Simulation summary

Calculations on P substituting for S (P_S) in a sheet of WS₂ (tungsten sulfide) (substitution level 1/24) with RPBE (remark: doubtful) yield a net magnetic moment of the simulation cell (spin only) of 0.144 μB and a maximum local spin moment of 0.012 μB.

With optB88-vdW, we obtain for a ZnSiN₂(112̄0) slab (R3m, no. 160) (9.2 Å thick) an electron affinity (EA) of 4.18 eV.

Calculations on a θ-CuGa₂(001) slab (17.3 Å thick) with rSCAN (remark: doubtful: it includes the strain energy of another functional's geometry) yield a surface energy per unit area of 1.08 J/m2.

With PBE, we obtain for AuAlC₂N₄ (C2/m, no. 12) a CBM effective mass of 0.73 m_0.

With PBEsol, we obtain for a fcc Ca(110) slab (Fm3̄m, no. 225) (11.7 Å thick) an electron work function of 2.51 eV. Experimentally, Ca (Fm-3m) has a work function of 2.87 eV.

With PET-OMat-S (machine-learned potential), we obtain for the (010) surface of PtNiSi2 (Pmc21) (11.7 Å film) a surface energy per unit area of 1.84 J/m2.

With PBE+D3(BJ), we obtain for As substituting for S (As_S) (site 3 of 3) in W₂S₃Se (P3m1, no. 156) (substitution level 1/12) a lattice parameter a of 3.201 Å, a unit cell dimension c of 12.17 Å, an avg. dopant–NN distance (3 neighbors) of 2.539 Å and a relative change in mean atomic volume of 0.003 %.

With PBE, we obtain for HfTiN₂ (hafnium titanium nitride) (P4/nmm, no. 129) an incompressibility of 257 GPa.

Calculations on an intermetallic MnFeNi₂(110) slab (Pmmm, no. 47) (4.2 Å thick) with PBE yield an electron work function of 4.50 eV.

Calculations on Al₄AsP₃ (P4̄3m, no. 215) with PET-MAD-S 1.6+D3(BJ) (machine-learned potential) yield a G_VRH of 45.49 GPa, a polycrystalline Young's modulus (Hill) of 114.5 GPa, a maximum zone-centre vibrational frequency of the computational cell of 429.5 cm^-1, an enthalpy of mixing ΔH_mix from the F4̄3m end members AlP and AlAs of 5.421 meV/atom, a polycrystalline Poisson's ratio ν (Hill average) of 0.258 and a H_V (empirical estimate) of 6.869 GPa.

Calculations on a neutral Sb-on-In antisite (Sb_In) (next to 3 P and 1 Sb) in In₃GaP₃Sb (Pm, no. 6) (32-atom simulation cell, with respect to the elemental phases) with PBE+D3(BJ) (remark: doubtful: it includes the strain energy of another functional's geometry) yield a formation energy E_f of 1.70 eV.

With HSE06@PBE, we obtain for Mg₂Hg₂Se₃S (Fmm2, no. 42) a calculated band gap of 1.57 eV.

With PBEsol, we obtain for a neutral Ga-on-Al antisite (Ga_Al) (next to 1 N) in Ga₂Al₂N₃P (P3m1, no. 156) (32-site supercell) an average DOS within approximately ±0.4 eV of the Fermi level of 0.061 states/eV per atom.

With r²SCAN+D3(BJ), we obtain for a (112̄0) slab of ScInN₂ (scandium indium nitride) (R3̄m, no. 166) (8.2 Å thick) a valence band maximum below the vacuum level of 4.01 eV.

With PBE+D3(BJ), we obtain for Bi substituting for Sn (Bi_Sn) (next to 6 Au) in intermetallic AuCuSn₂ (P6̄m2, no. 187) (substitution level 1/16) (remark: doubtful: it includes the strain energy of another functional's geometry) an energy of substitution of 0.54 eV.

Calculations on In substituting for Sn in HfSnS2Se2 (P3m1) (1 in 4) with HSE06 yield a calculated energy of the lowest unoccupied state relative to the highest occupied state of 0.000 eV.

Calculations on intermetallic LiCuIn₄ (I422, no. 97) with PBE yield a heat of formation of -0.08 eV/atom.

Calculations on the (0001) surface of GdCl3 (P63/m) (8.1 Å film) with revPBE (remark: doubtful: it includes the strain energy of another functional's geometry) yield a surface energy per unit area of -0.38 J/m2.

Calculations on the (100) surface of Nb4CN2 (I-4m2) (4.4 Å film) with PET-OMat-S (machine-learned potential) yield a surface energy per unit area of 1.59 J/m2.

With rSCAN, we obtain for I substituting for Se in K4SeTe (R-3m) (25% I) a calculated largest gap near E_F of 2.198 eV and a calculated energy of the lowest unoccupied state relative to the highest occupied state of 0.000 eV.

With PBEsol, we obtain for Ta2Nb2CN2 (F222) a V/N of 11.8 Å^3/atom.

With optB86b-vdW, we obtain for a 2D form of HfSe₂ (hafnium selenide) a valence band maximum below the vacuum level of 6.47 eV.

With PBEsol+U, we obtain for a (11-20) film of NaCrSe2 (about 8 Å thick (on the ordered crystal's own axes), with Hg for the outermost Na) a maximum local spin moment of 3.527 μB.

Calculations on a Cs₂TiPCl(112̄0) slab (P6̄m2, no. 187) (4.3 Å thick) with HSE06 yield a calculated band gap of 1.71 eV.